Ba2BiTaO6 (space group C2/m)
functional: DFT-PBE
volume per atom: 16.1 Å³ per atom

NiCu5 (space group C2/m), -0.75% biaxial strain in the (001) plane
functional: PET-OMat-S (machine-learned potential)
volume per atom: 11.5 Å³ per atom

Nb2ZrPdSi4 (space group Pm)
functional: MS2
volume per atom: 16.0 Å³ per atom

HfTa2Nb2C5 (space group R-3m), -4.5% (0001) biaxial strain
functional: PET-MAD-S 1.6 (machine-learned potential)
volume per atom: 10.8 Å³ per atom

In2Al4N5P (space group P3m1), +1% (0001) biaxial strain
functional: PET-MAD-S 1.6 (machine-learned potential)
volume per atom: 13.6 Å³ per atom

GeSi2C2Sn (space group Cm)
functional: DFT-PBEsol
volume per atom: 15.1 Å³ per atom

Fe6InGe6 (space group P6/mmm)
functional: DFT-PBE
volume per atom: 14.3 Å³ per atom

Ba2SnTiO6 (space group P4/mmm), +3% biaxial strain in the (110) plane
functional: rigid-ion Morse (force field)
volume per atom: 13.9 Å³ per atom

In2AlSb3 (space group P3m1)
functional: DFT-PBE
volume per atom: 34.0 Å³ per atom

Nb2O5 (space group Pmmn)
functional: SevenNet-l3i5 (machine-learned potential)
volume per atom: 14.7 Å³ per atom
experiment: Nb2O5 (C2/c): volume 11.91 Å³/atom (diffraction)

Sr2HfTiO6 (space group P4/mmm)
functional: RPBE
volume per atom: 13.6 Å³ per atom

TaCoCuAl (space group P4mm)
functional: DFT-PBE
volume per atom: 13.5 Å³ per atom

ordered Hf0.75Ti0.25O2 (space group I-42m)
functional: SevenNet-l3i5+D3(BJ) (machine-learned potential)
volume per atom: 10.8 Å³ per atom

TaSi2C3 (space group P3m1), -0.5% (0001) biaxial strain
functional: PET-OMat-S (machine-learned potential)
volume per atom: 11.7 Å³ per atom

ordered Cd0.5Zn0.5Se (space group P-4m2), +2% (001) biaxial strain
functional: MACE-MPA-0 (machine-learned potential)
volume per atom: 27.2 Å³ per atom

Na2CuBiF6 (space group P4/mmm)
functional: DFT-PBE
volume per atom: 18.4 Å³ per atom